Calculated properties

Compound & Space group & Case & Theory & Calculated band gap [eV] & experiment \\
\hline
ordered Sc0.5In0.5N & #160 & - & vdW-DF-C09 & 1.37 & - \\
Hf2CN & #160 & - & DFT (r2SCAN) & 0.00 & - \\
alpha-Ta2C & P-3m1 & - & DFT-PBEsol & 0.00 & band gap 0 eV (a metal, no gap) \\
LiO3Br & #160 & - & hybrid DFT (HSE06) & 5.34 & - \\
ordered Ge0.5Si0.5C & #115 & +0.5% uniaxial strain along [001] & mBJ+SOC & 2.32 & - \\
rock-salt KBr & Fm-3m & - & HSE06@PBE & 5.59 & band gap 7.4 eV \\
Sr2PI & #166 & - & HSE06@PBE & 2.30 & - \\
α-trimagnesium diantimonide & - & - & DFT-PBE & 0.20 & band gap 0.82 eV (0 K) \\
NaScS2 & #166 & - & hybrid DFT (HSE06) & 2.69 & - \\
InBPSb & R3m & +1.5% biaxial strain in the (0001) plane & HSE06@PBE & 1.12 & - \\
BAs (boron monoarsenide) & #216 & on the lattice of BP & PBE0 & 2.42 & unstrained BAs (zincblende, F-43m): band gap 1.82 eV \\
Ge3Si & P-4m2 & - & DFT (r2SCAN) & 0.54 & - \\